First-principles data

GaBSb$_2$ (No. 160), with the lattice vectors of InBSb$_2$
functional: LDA
density of states within about 0.2 eV of the Fermi energy: 0.084 states/eV per atom

HfZrSe$_4$ (No. 166), 6 GPa
functional: LDA (VWN)
density of states within about 0.2 eV of the Fermi energy: 0.365 states/eV per atom

AgAsBr2Sn2 (#187)
functional: PW91
density of states within about 0.2 eV of the Fermi energy: 0.125 states/eV per atom

CsCl-type CoSi (Pm-3m)
functional: revPBE
density of states within about 0.2 eV of the Fermi energy: 0.779 states/eV per atom
spin polarization near the Fermi level: -57.66 %
maximum atom-resolved spin moment: 0.661 μB
structural energy difference relative to the P213 form: 200.3 meV per atom

Au (No. 225)
functional: LDA
density of states within about 0.2 eV of the Fermi energy: 0.279 states/eV per atom
mean Fermi speed: 13.46 10⁵ m/s
G$_{VRH}$: 25.36 GPa
Young's modulus E in the Hill approximation: 72.95 GPa
elastic tensor component C$_{11}$: 215.8 GPa
elastic tensor component C$_{12}$: 188.3 GPa
lab value: shear modulus 28.5 GPa (fcc), Young's modulus 82.7 GPa (298 K), C11 186 GPa (fcc), C12 163.8 GPa (single crystal)

BaHfFe2Si2 (P4mm), +1.6% biaxial strain in the (100) plane, other dimensions held
functional: LDA
density of states within about 0.2 eV of the Fermi energy: 0.718 states/eV per atom
E$_{strained}$ − E$_{unstrained}$: 4.624 meV per atom
mean in-plane stress σ$_∥$ (positive = tensile): 2.418 GPa

NbMo$_3$C$_2$N$_2$ (No. 156), [11$\bar{2}$0] axis strained uniaxially by -0.8%
functional: PBEsol
density of states within about 0.2 eV of the Fermi energy: 0.331 states/eV per atom
E$_{strained}$ − E$_{unstrained}$: 1.148 meV per atom
σ (uniaxial, tension positive): -4.312 GPa

Sn$_4$CGe$_3$ (No. 38)
functional: revPBE
density of states within about 0.2 eV of the Fermi energy: 0.169 states/eV per atom

Pb2SnTiSe6 (Pmm2)
functional: r2SCAN+rVV10
density of states within about 0.2 eV of the Fermi energy: 0.119 states/eV per atom

Li$_4$CdGeO$_4$ (No. 12)
functional: PBEsol
density of states within about 0.2 eV of the Fermi energy: 0.203 states/eV per atom

B1 LaAs
functional: LDA+SOC
remark: doubtful
density of states within about 0.2 eV of the Fermi energy: 0.115 states/eV per atom

La$_2$TiCoO$_6$ (No. 225), 16 GPa
functional: PBEsol+U
density of states within about 0.2 eV of the Fermi energy: 0.402 states/eV per atom
spin polarization near the Fermi level: -99.83 %
maximum atom-resolved spin moment: 2.685 μB
lab value: La2TiCoO6 (P21/c) at ambient pressure: ordered moment 2.88 μB (for Co, 1.5 K, neutron powder diffraction)

PtCu2Al2 (R3m)
functional: r²SCAN
density of states within about 0.2 eV of the Fermi energy: 0.373 states/eV per atom

Pt$_2$GeSi (No. 26), (001) in-plane biaxial strain of -1%
functional: PBEsol
remark: doubtful: the k-mesh, or the interpolation on it, may be too coarse
density of states within about 0.2 eV of the Fermi energy: 0.242 states/eV per atom

VWS3Te (P3m1), constrained to the TaWS3Te lattice
functional: PBE
density of states within about 0.2 eV of the Fermi energy: 0.363 states/eV per atom
spin polarization near the Fermi level: -59.51 %
maximum atom-resolved spin moment: 0.980 μB

Mg3CuO4 (Pm-3m), +0.5% biaxial strain in the (001) plane
functional: r²SCAN
density of states within about 0.2 eV of the Fermi energy: 0.171 states/eV per atom
E$_{strained}$ − E$_{unstrained}$: 0.376 meV per atom
mean in-plane stress σ$_∥$ (positive = tensile): 1.618 GPa

TiTa$_2$CN$_2$ (No. 187)
functional: PBE
density of states within about 0.2 eV of the Fermi energy: 0.484 states/eV per atom
spin polarization near the Fermi level: 6.78 %
maximum atom-resolved spin moment: 0.678 μB

TiTaRu2 (Fm-3m), at 6 GPa
functional: r²SCAN
remark: doubtful
density of states within about 0.2 eV of the Fermi energy: 0.728 states/eV per atom

A15 Nb3Ge (Pm-3n)
functional: LDA
density of states within about 0.2 eV of the Fermi energy: 1.435 states/eV per atom

NiSi (Pmmn), +1.5% biaxial strain in the (001) plane, other dimensions held
functional: PBE
density of states within about 0.2 eV of the Fermi energy: 0.304 states/eV per atom
mean Fermi speed: 5.670 10⁵ m/s
E$_{strained}$ − E$_{unstrained}$: 5.704 meV per atom
mean in-plane stress σ$_∥$ (positive = tensile): 5.148 GPa

TaP (No. 187), (11$\bar{2}$0) in-plane biaxial strain of -1.5%
functional: PBE
density of states within about 0.2 eV of the Fermi energy: 0.153 states/eV per atom
mean Fermi speed: 4.227 10⁵ m/s
E$_{strained}$ − E$_{unstrained}$: 9.030 meV per atom
mean in-plane stress σ$_∥$ (positive = tensile): -5.943 GPa

AlInP$_2$ (No. 123)
functional: LDA
density of states within about 0.2 eV of the Fermi energy: 0.519 states/eV per atom

TiS$_2$ (No. 164), (0001) in-plane biaxial strain of -1.5%
functional: PW91
density of states within about 0.2 eV of the Fermi energy: 0.203 states/eV per atom
mean Fermi speed: 3.715 10⁵ m/s

ErPt$_2$Si$_2$ (No. 139)
functional: PBEsol
density of states within about 0.2 eV of the Fermi energy: 1.525 states/eV per atom
spin polarization near the Fermi level: -57.39 %
maximum atom-resolved spin moment: 2.531 μB
lab value: ErPt2Si2 (CuBe2Ge2 type, P4/nmm): ordered moment 8.25 μB (for Er, Mössbauer spectroscopy)

SnGe3 (P3m1), +0.5% uniaxial strain along [0001]
functional: LDA
density of states within about 0.2 eV of the Fermi energy: 0.184 states/eV per atom
E$_{strained}$ − E$_{unstrained}$: 0.203 meV per atom
σ (uniaxial, tension positive): 0.554 GPa

K (Fm-3m)
functional: PBE+D3(BJ)
density of states within about 0.2 eV of the Fermi energy: 0.747 states/eV per atom
mean Fermi speed: 8.145 10⁵ m/s
G$_{VRH}$: 1.43 GPa
Young's modulus E in the Hill approximation: 3.85 GPa
elastic tensor component C$_{11}$: 4.66 GPa
elastic tensor component C$_{12}$: 3.88 GPa
lab value: K (bcc, Im-3m): shear modulus 1.3 GPa, Young's modulus 3.5 GPa (83 K)

VPbS2 (P63/mmc), -2% biaxial strain in the (11-20) plane
functional: rev-vdW-DF2
remark: doubtful
density of states within about 0.2 eV of the Fermi energy: 0.339 states/eV per atom

Nb$_3$Cl$_8$, two-dimensional crystal, with the lattice vectors of Nb$_3$Br$_8$
functional: PBE
remark: doubtful: the average over energy may be far from the value at the Fermi level itself, and can even change the other way
density of states within about 0.2 eV of the Fermi energy: 0.462 states/eV per atom

NiMo2 (I4/mmm)
functional: PBEsol
density of states within about 0.2 eV of the Fermi energy: 1.479 states/eV per atom
mean Fermi speed: 1.991 10⁵ m/s
directionally averaged bare plasma frequency: 3.885 eV
ħω_p,ab: 3.545 eV
bulk resistivity × MFP, directional mean: 8.786 10⁻¹⁶ Ω m²
basal-plane resistivity scaling figure of merit (ρ$_{0λ}$): 10.31 10⁻¹⁶ Ω m²

SbNbSe$_4$, two-dimensional crystal, +3% equibiaxial in-plane strain
functional: RPBE
density of states within about 0.2 eV of the Fermi energy: 0.181 states/eV per atom

MnFe$_2$ (No. 69), (010) in-plane biaxial strain of +0.8%
functional: PBE
density of states within about 0.2 eV of the Fermi energy: 1.162 states/eV per atom
mean Fermi speed: 3.014 10⁵ m/s
spin polarization near the Fermi level: 48.34 %
maximum atom-resolved spin moment: 2.173 μB
E$_{strained}$ − E$_{unstrained}$: 1.663 meV per atom
mean in-plane stress σ$_∥$ (positive = tensile): 2.880 GPa

HfV$_2$C$_2$Si (No. 156), (0001) in-plane biaxial strain of -3.6%, no out-of-plane cell relaxation
functional: AM05
density of states within about 0.2 eV of the Fermi energy: 0.680 states/eV per atom